DFT results

| Formula | Symmetry | Case | measured | Theory | Remark | top zone-centre optical mode [1/cm] |
|---|---|---|---|---|---|---|
| RhPtCd₄ | I4/mmm | - | - | PBE | without LO-TO splitting | 204 |
| AlSb | F4̄3m | ε_[110] = +1.6%, uniaxial | unstrained AlSb (F-43m): highest zone-centre phonon 319 cm⁻¹ (infrared reststrahlen reflectivity) | PBE | without LO-TO splitting | 305 |